Simulation summary

Task: estimate the r2SCAN result for Na2ZnSi2O6 [Fdd2, no. 43].
Answer: volume 13 A^3/atom
Experiment gives it a volume of 12.87 Å³/atom (diffraction).